DFT results

## CaCd(CO3)2 (R-3)
HSE06 results
calculated smallest direct gap: 6.35 eV

## beta-gallia
HSE06 results
calculated smallest direct gap: 4.20 eV
calculated Eg (with SOC): 4.18 eV
experiment: smallest direct gap = 4.9 eV (β, ARPES), band gap = 4.8 eV (approximate)

## chalcopyrite CdSnP2 (I-42d)
HSE06 results
calculated smallest direct gap: 1.20 eV
calculated Eg (with SOC): 1.19 eV
experiment: band gap = 1.17 eV (chalcopyrite, 298 K, direct)

## brannerite-type zinc metavanadate (C2/m)
HSE06 results
calculated smallest direct gap: 3.85 eV
experiment: smallest direct gap = 2.6 eV (powder, diffuse reflectance)

## wurtzite-derived Zn2PN3
HSE06 results
calculated smallest direct gap: 5.02 eV

## cubic Ca3AsCl3 (Pm-3m)
HSE06 results
calculated smallest direct gap: 2.76 eV
calculated Eg (with SOC): 2.68 eV

## trigonal Cs3Rb(SeO3)2 (P-3m1)
HSE06 results
calculated smallest direct gap: 5.64 eV
calculated Eg (with SOC): 5.54 eV

## monoclinic Cd3Te2S (Cc)
HSE06 results
calculated smallest direct gap: 1.49 eV
calculated Eg (with SOC): 1.29 eV

## monoclinic In5P3S3 (Cm)
HSE06 results
calculated smallest direct gap: 1.81 eV
calculated Eg (with SOC): 1.81 eV

## tetragonal BaCu2O2 (I4_1/amd)
HSE06 results
calculated smallest direct gap: 2.58 eV

## monoclinic BaTi2O5 (BT2) (C2)
HSE06 results
calculated smallest direct gap: 4.21 eV
calculated Eg (with SOC): 3.68 eV
experiment: optical gap = 3.4 eV (roughly, at an unstated temperature, from the optical absorption edge, on a single crystal)

## LHO pyrochlore
HSE06 results
calculated smallest direct gap: 5.98 eV

## triclinic SrWN3 (P1)
HSE06 results
calculated smallest direct gap: 2.22 eV

## orthorhombic Ba2CaP2 (Cmcm)
HSE06 results
calculated smallest direct gap: 1.36 eV
calculated Eg (with SOC): 1.36 eV

## orthorhombic Ba2CuO3 (Immm)
r²SCAN results
calculated smallest direct gap: 1.02 eV
calculated Eg (with SOC): 0.89 eV

## monoclinic Cs2GeO2Se (P2_1/m)
HSE06 results
calculated smallest direct gap: 3.27 eV
calculated Eg (with SOC): 3.24 eV